Computed values

DFT (PBEsol) gives KGdO2 (space group R-3m) a highest spin moment of any atom of 6.772 μ_B.

DFT (PBE) gives δ-molybdenum mononitride (space group #186) (biaxially strained by +2.4% in the (0001) plane, cell otherwise fixed) (remark: doubtful) an E<sub>strain</sub> of 23.87 meV per atom.

PBE+D3(BJ) gives HfPtS<sub>4</sub> (space group #10) a calculated density of 7.035 g/cm^3, an average nearest-neighbour interatomic distance of 2.441 Å, a unit-cell edge length a of 5.633 Å, a length of lattice vector b of 3.589 Å, a cell parameter along the c axis of 5.862 Å and a cell angle beta (conventional cell) of 92.28 deg.

DFT (PBEsol) gives Fe6AlPN2 (space group I-42m) a net magnetic moment μ of 0.4 μB per atom.

PBE+U gives vanadium(III) metaphosphate (space group #9) a formation enthalpy of -2.7 eV atom⁻¹.

CHGNet 0.3.0 (machine-learned potential) predicts that BaYCuCoO<sub>5</sub> (space group #99) (+3% [100] uniaxial strain) has a cell volume per atom of 13 Å³/atom.

MACE-MPA-0 (machine-learned potential) predicts that HgCaOSe (space group #156) has a cell volume per atom of 24 Å³/atom.

DFT (PBEsol) gives Na<sub>2</sub>Ti<sub>2</sub>Sb<sub>2</sub>O (space group #139) (-2.4% (001) biaxial strain) a calculated bandgap energy of 0.0 eV.

PET-OMat-S (machine-learned potential) predicts that MnFeCo<sub>3</sub>Ni<sub>3</sub> (space group #99) has a formation enthalpy of 0.0 eV atom⁻¹.

DFT (r2SCAN) predicts that WC (space group P63mc) (remark: doubtful: it includes the strain energy of another functional's geometry) has a formation enthalpy of 0.4 eV atom⁻¹. In the lab, WC (hexagonal, P-6m2) shows a formation enthalpy of -9.1 kcal/mol, or -0.197 eV/atom.

DFT (PBEsol) gives Bi1 Fe2 O6 Ti1 (space group R3) (+1% biaxial strain in the (0001) plane) (remark: doubtful: the average over energy may be far from the value at the Fermi level itself, and can even change the other way) a mean density of states in a window of roughly ±0.2 eV centred on E<sub>F</sub> of 0.777 states/eV per atom.

PET-OMat-S (machine-learned potential) gives In<sub>3</sub>SbP<sub>2</sub> (space group #119) (-0.5% (110) biaxial strain) a lowest zone-centre optic mode frequency (negative when imaginary) of 43.25 cm-1.

GFN1-xTB (tight binding) predicts that SiGe (space group #194) has a cell volume per atom of 19 Å³/atom.

DFT (PBEsol) gives zirconium titanate (space group #31) (under +2.25% shear between [100] and [010]) an E<sub>strain</sub> of 0.550 meV per atom and a shear stress τ of 0.425 GPa.

DFT-LDA predicts that Ba<sub>2</sub>InSbSe<sub>5</sub> (space group #36) (+3% (001) biaxial strain) has a calculated bandgap energy of 0.5 eV. When unstrained Ba2InSbSe5 (Cmc21) is measured, the band gap is 1.92 eV (powder).

DFT (PBE) gives Ag<sub>2</sub>TaNbO<sub>6</sub> (space group #8) an electron band mass of 0.37 m_e.